crystal; symmetry; case; functional; remark; K_0 [GPa]; observed
RuIrO4; Cmmm; -; LDA; -; 324; -
FNa2PrTe2; Cmmm; -; SevenNet-0 (machine-learned potential); -; 29; -
Cd6S3SeTe2; P3m1; -; Stillinger-Weber (force field); -; 51; -
CdHgSe2; R3m; -; PBE; -; 44; -
Sc3In2N5; I4/mmm; -; PET-OMAD-S (machine-learned potential); -; 188; -
zirconium germanate (ZrGeO4); P4/nbm; -; rigid-ion Morse (force field); -; 262; ZrGeO4 (I41/a): bulk modulus = 238 GPa (high-pressure angle-dispersive powder X-ray diffraction)
AsIn3P2; I-4m2; -; GFN1-xTB (tight binding); -; 62; -
zinc-blende aluminium phosphide; F-43m; -; PET-OMAD-S (machine-learned potential); -; 83; bulk modulus = 95 GPa
C15b AuBe5; -; -; CHGNet 0.3.0 (machine-learned potential); -; 120; -
CdHgS2; P6_3mc; -; Stillinger-Weber (force field); -; 65; -
cobalt(III) phosphate (CoPO4); P3_121; -; PET-OMat-S (machine-learned potential); -; 25; -
Li2Pb; Fd-3m; -; LDA; -; 31; -
rock-salt InN; Fm-3m; on the lattice of ScN; PBEsol; -; 300; unstrained InN (Fm-3m): bulk modulus = 170 GPa
BeCsF4Na; P6_3; -; SevenNet-0 (machine-learned potential); -; 23; -
B4InSb5; Cm; -; PET-OMat-S (machine-learned potential); -; 76; -
rock-salt cesium hydride; -; -; rev-vdW-DF2; -; 10; bulk modulus = 8 GPa (NaCl structure)
cubic scandium mononitride; -; -; PBEsol; -; 215; bulk modulus = 221 GPa (powder, synchrotron XRD in a diamond anvil cell to 53.9 GPa)
NbS3Tl; Pnma; -; MACE-MPA-0 (machine-learned potential); doubtful: it relaxed to a cell whose proportions differ from the given one's by over 8%; 29; -
BiSb3Te6; C2/m; -; PET-OMat-S+D3(BJ) (machine-learned potential); -; 30; BiSb3Te6 (alloy, R-3m): bulk modulus = 39 GPa (ultrasonic pulse-echo)
cubic BZO; -; -; MACE-MPA-0+D3(BJ) (machine-learned potential); -; 156; -
Ba2InNbO6; P4/mmm; -; SevenNet-l3i5 (machine-learned potential); -; 128; -
B2 nickel monoaluminide; Pm-3m; -; PBEsol; -; 170; bulk modulus = 158 GPa
zinc germanium nitride (ZnGeN2); R3m; -; PET-MAD-S 1.6 (machine-learned potential); -; 159; -
As2K2Ti; Ibam; -; PBE; -; 22; -